Simulation summary

monoclinic HgCu₂SiSTe₂Se (Cm) / PET-OMat-S (machine-learned potential) / ΔE_f -0.2 eV/atom
trigonal ZnCd₄MgTe₆ (P3m1) / DFT (LDA) (remark: doubtful: it includes the strain energy of another functional's geometry) / ΔE_f -0.4 eV/atom
orthorhombic Pt₄IrCo₅Gd₂ (Immm) / DFT-HSE06 (remark: doubtful: the cell isn't fully relaxed) / ΔE_f -0.6 eV/atom
orthorhombic InSc₄N₅ (Immm) / OFR2 (remark: doubtful: it includes the strain energy of another functional's geometry) / ΔE_f -1.7 eV/atom
orthorhombic CdMg₃O₄ (Cmmm) / DFT-PBEsol / ΔE_f -2.3 eV/atom
rhombohedral TlBiSe₃ (R3m) / rVV10 / ΔE_f -0.2 eV/atom
tetragonal Cu₄Ti (I4/m) / mBEEF (remark: doubtful: it includes the strain energy of another functional's geometry) / ΔE_f -0.1 eV/atom [observed: Cu4Ti (Pnma): formation enthalpy -27.65 kJ/mol (calorimetry)]
ZnGa2Te4 (R-3m) / r2SCAN+D3(BJ) / ΔE_f -0.3 eV/atom
hexagonal BeNaSb (P-6m2) / rSCAN (remark: doubtful: it includes the strain energy of another functional's geometry) / ΔE_f -0.3 eV/atom
tetragonal europium disilicide (I4/mmm) / DFT-PBEsol / ΔE_f -0.1 eV/atom
hexagonal Ni₂ZrGe (P6₃/mmc) / GAM / ΔE_f -0.6 eV/atom
tetragonal RuCoSrGe₂ (I-4m2) / DFT-PBEsol / ΔE_f -0.5 eV/atom
cubic ZnInYLa (F-43m) / AM05 / ΔE_f -0.4 eV/atom
orthorhombic Cu₂NiCo₂La (Cccm) / DFT-HSE06 (remark: doubtful: it includes the strain energy of another functional's geometry) / ΔE_f -0.2 eV/atom
monoclinic LiC₂S₂ (C2/m) / DFT-PBEsol / ΔE_f -0.1 eV/atom
AgMn2GaSe4 (I-42m) / DFT-HSE06 (remark: not the ground state) / ΔE_f -0.8 eV/atom
YPd2AgGa2 (P-3m1) / optB88-vdW / ΔE_f -0.6 eV/atom
rhombohedral WTe₃Se₈ (R-3m) / r2SCAN+rVV10 / ΔE_f 0.0 eV/atom
orthorhombic Pt₂Nb (Immm) / TM / ΔE_f -0.7 eV/atom
orthorhombic GaInFeMn (Pmmm) / DFT-HSE06 / ΔE_f 0.0 eV/atom
orthorhombic PdK₂S₂ (Cmc2₁) / BLYP (remark: doubtful: it includes the strain energy of another functional's geometry) / ΔE_f -0.9 eV/atom
MgTl2SiSe4 (I-42m) / DFT-HSE06 / ΔE_f -0.7 eV/atom
rhombohedral In₄BNP₄ (R3m) / TM (remark: doubtful: it includes the strain energy of another functional's geometry) / ΔE_f 0.1 eV/atom
tetragonal Au₂PtLa (I4/mmm) / DFT-r2SCAN / ΔE_f -0.7 eV/atom
NaAgF2 (P21/m) / optB86b-vdW (remark: doubtful: it includes the strain energy of another functional's geometry) / ΔE_f -1.9 eV/atom
rhombohedral Al₄BAs₅ (R3m) / LAK (remark: doubtful: it includes the strain energy of another functional's geometry) / ΔE_f -0.3 eV/atom
monoclinic KHI₂ (C2/c) / rVV10 / ΔE_f -0.9 eV/atom
trigonal HgMn₃S₂Te₂ (P3m1) / LAK (remark: not the ground state; doubtful: it includes the strain energy of another functional's geometry) / ΔE_f -0.6 eV/atom
tetragonal GaInAg₂Te₄ (I-42m) / WC / ΔE_f -0.2 eV/atom
tetragonal BiBa₂Cs₂Sb (P-4m2) / PET-MAD-S 1.6 (machine-learned potential) / ΔE_f -0.9 eV/atom
trigonal Ni₂Cu₃Ru (P3m1) / LAK (remark: doubtful: it includes the strain energy of another functional's geometry) / ΔE_f 0.2 eV/atom
trigonal Sn₂In₃ (P-3m1) / DFT-r2SCAN / ΔE_f 0.0 eV/atom